First-principles data

r2SCAN+D3(BJ)-ATM predicts that a 2D sheet of monoclinic HfZrVS6 (Cm) (2 layers thick) has a valence band maximum below the vacuum level of 6.33 eV.

PBEsol gives the (110) surface plane of orthorhombic Fe7Co (Fmmm) (7.9-Å-thick slab) (remark: doubtful) a magnetic moment of 0.85 μB per atom.

r2SCAN+SOC predicts that the (100) surface plane of tetragonal W3Si4 (I4/mmm) (6.3-Å-thick slab) has an average DOS within approximately ±0.2 eV of the Fermi level of 0.595 states/eV per atom.

PBEsol gives the Ga_Ge defect (next to 1 Ge, 3 Hf and 5 Mo) in monoclinic Hf2Mo3Ge4 (P21/c) (substituted fraction x = 1/16) an average DOS within approximately ±0.4 eV of the Fermi level of 0.611 states/eV per atom.

r2SCAN+SOC predicts that a neutral Ti vacancy in ZrTiNb2N4 (P3m1) (32-atom cell, from the pure elements) (remark: doubtful: it includes the strain energy of another functional's geometry) has a ΔEf of 3.91 eV.

r2SCAN+SOC predicts that the (110) surface of Zr2Ru3PdSi3 (Amm2) (5.3 Å film) (remark: doubtful: it includes the strain energy of another functional's geometry) has a specific surface energy of 2.14 J m-2.

TM predicts that the H_O defect in anatase (TiO2) (with 12.5% hydrogen) (remark: doubtful: the moment doesn't fit the electron count, so bands are partly filled on this k-mesh) has a total spin magnetic moment of the cell of 0.588 Bohr magnetons and a largest atomic spin magnetic moment of 0.240 Bohr magnetons.

LDA gives the (001) surface plane of orthorhombic CoGa2Al6 (Immm) (12.5-Å-thick slab) a WF of 4.55 eV.

r2SCAN+rVV10 gives orthorhombic SrNi2Ga2 (Fddd) a calculated energy gap of 0.00 eV.

PBEsol gives orthorhombic La3Pt2NiZnSn2 (Amm2) a cell volume per atom of 21.8 Å³/atom.

r2SCAN predicts that Mg2TiCuZn2CdSi2 (Amm2) has a crystallographic density Dx of 5.211 g/cm^3, an avg. NN distance rNN of 2.576 Å, a length of lattice vector a of 3.957 Å, a lattice constant b of 10.86 Å, a c-axis lattice parameter of 6.814 Å and an average distance d_avg from Mg to the 15 nearest atoms of 3.072 Å.

PET-OMAD-S (machine-learned potential) predicts that cubic BAs (F-43m) has a cell volume per atom of 13.6 Å³/atom. Experiment gives it a volume of 13.63 Å³/atom (diffraction).

r2SCAN gives the Fe_Zn defect in wurtzite-stannite Cu2ZnSiSe4 (substituted fraction x = 1/4) a ΔE_sub of 0.96 eV.

HSE06 predicts that MgLa2Al7 (P-4m2) has an average DOS within approximately ±0.4 eV of the Fermi level of 0.395 states/eV per atom.

PET-MAD-S 1.6 (machine-learned potential) gives orthorhombic Cs3RbTl2Cl10 (Pmm2) (remark: doubtful: the cell and its end members may not have kept one structure) a mixing enthalpy with respect to I4mm Cs2TlCl5 and I4mm Rb2TlCl5 of 0.946 meV per atom.

r2SCAN gives the Li_Al defect in CsCl-type RhAl (substituted fraction x = 1/16) a length of lattice vector a of 2.971 Å, an average distance from the dopant site to its 8 nearest neighbors of 2.599 Å and a lattice volume change on a per-atom basis of -0.636 %.